Simulation summary

Compound; Symmetry; Case; Theory; Remark; Result; lab value
YScPtPd; F-43m; -; optB86b-vdW; -; calculated band gap 0.00 eV; -
Hf4ZnSnO2; P-6m2; -; WC; -; density of states within about 0.2 eV of the Fermi level 0.595 states/eV per atom; -
ZnCdSi2As4; I-4; -; DFT-PBEsol; -; formation energy -0.12 eV per atom; -
TaIrCu4; F-43m; -; r2SCAN+SOC; -; density of states within about 0.2 eV of the Fermi level 0.201 states/eV per atom; -
Pb5CdSe3Te3; P3m1; -; PET-MAD-S 1.6 (machine-learned potential); -; volume 31.0 Å³ per atom; -
sodium orthovanadate; P-43m; -; DFT-PBEsol; -; bulk modulus 52 GPa; -
PbSiO4; I-4; -; DFT (LDA); doubtful: it relaxed to a cell whose proportions differ from the given one's by over 8%; calculated band gap 1.95 eV; -
RbNa2H3; Immm; +1.5% uniaxial strain along [001], other dimensions held; DFT-HSE06; -; calculated band gap 4.04 eV; -
InGa3P4; R3m; -; HSEsol+SOC; -; calculated smallest direct gap 1.782 eV; -
BaSr3Mg2Sb4; Cm; -; HISS; -; volume 35.4 Å³ per atom; -
Li2CdCl2Br2; Cmmm; -; DFT-PBEsol; -; static dielectric constant 17.2; -
zinc-blende BP; F-43m; -; LAK; -; volume 11.8 Å³ per atom; volume 11.77 Å³/atom (diffraction)
Ca3HfZr2N6; C2/m; -; PET-MAD-S 1.6 (machine-learned potential); -; formation energy -1.81 eV per atom; -
LaGeS; P4/nmm; -; DFT-r2SCAN; -; formation energy -1.56 eV per atom; -
Ti3NbCN3; Pmm2; -; DFT (LDA); -; calculated band gap 0.00 eV; -
Nb4VCrC2N4; Cm; -1.5% biaxial strain in the (100) plane; DFT-r2SCAN; -; "density of states within about 0.4 eV of the Fermi level 0.359 states/eV per atom; energy relative to the unstrained cell 10.39 meV/atom; mean in-plane stress, positive in tension -11.19 GPa"; -
KNaSbH; P3m1; -; DFT-HSE06; -; lowest optical phonon at the zone centre (negative if imaginary) 51.64 cm⁻¹; -
La2PbSnO6; R-3; -; DFT-r2SCAN; -; calculated smallest direct gap 3.173 eV; -
MgHgBeS3; Imm2; -4.5% biaxial strain in the (001) plane; DFT-r2SCAN; -; volume 19.7 Å³ per atom; -
YScIrNi; F-43m; -; DFT-r2SCAN; -; calculated band gap 0.00 eV; -
pyrite-type germania; -; -; DFT-PBEsol; -; calculated band gap 1.14 eV; GeO2 (amorphous): optical gap 5.6 eV (absorption edge, fused glass)
Mg2CoZnCu2; C2/m; -; HISS; -; "density of states within about 0.4 eV of the Fermi level 0.285 states/eV per atom; shear modulus (Hill average) 41.30 GPa; Young's modulus (Hill average) 108.8 GPa; highest zone-centre vibration of the computed cell 313.4 cm⁻¹; energy of mixing from Mg2CoZn3 and Mg2CoCu3 in the R-3m structure -43.74 meV/atom; Poisson's ratio (Hill average) 0.317"; -
MgInAlTe4; I-4; -; PET-OMat-S (machine-learned potential); -; "elastic constant C44 17.99 GPa; Poisson's ratio (Hill average) 0.254; longitudinal speed of sound in a polycrystal 2.964 km/s; transverse speed of sound in a polycrystal 1.702 km/s; elastic Debye temperature 172.1 K"; -
PtAuZn; I4mm; -; PET-OMat-S (machine-learned potential); -; lowest optical phonon at the zone centre (negative if imaginary) 69.96 cm⁻¹; -
Sr2Pb2Ge2Sb3As; Cm; -; DFT-PBEsol; -; "shear modulus (Hill average) 24.26 GPa; Young's modulus (Hill average) 60.86 GPa; highest zone-centre vibration of the computed cell 169.3 cm⁻¹; energy of mixing from Sr2Ge4Sb3As and Sr2Pb4Sb3As in the Cm structure 24.50 meV/atom; Poisson's ratio (Hill average) 0.255; longitudinal speed of sound in a polycrystal 3.331 km/s"; -
NiPtF6; R-3; +1.5% biaxial strain in the (10-10) plane; r2SCAN+rVV10; -; "largest spin moment on one atom 1.734 μB; energy relative to the unstrained cell 1.703 meV/atom; mean in-plane stress, positive in tension 1.590 GPa"; -
RhNi3; I4/mmm; -; DFT-PBEsol; -; "density of states within about 0.2 eV of the Fermi level 1.430 states/eV per atom; mean Fermi velocity 2.398 10⁵ m/s; spin polarisation near the Fermi level -36.36 %; shear modulus (Hill average) 110.5 GPa; Young's modulus (Hill average) 287.0 GPa; elastic constant C11 325.6 GPa"; -
W4SiC2P; P-6m2; -; SCAN; -; calculated band gap 0.00 eV; -
infinite-layer LaNiO2; -; -; PET-OMat-S (machine-learned potential); -; volume 13.4 Å³ per atom; -
NiCuTe; F-43m; -3% biaxial strain in the (001) plane, other dimensions held; DFT (LDA); -; calculated band gap 0.00 eV; -
SnHg2MgTe4; I-4; -; MACE-MPA-0 (machine-learned potential); without LO-TO splitting; highest zone-center phonon 205 cm⁻¹; -
Hf2TiV3In2C2; Fmmm; -; DFT-r2SCAN; -; "density of states within about 0.4 eV of the Fermi level 0.724 states/eV per atom; highest zone-centre vibration of the computed cell 668.4 cm⁻¹"; -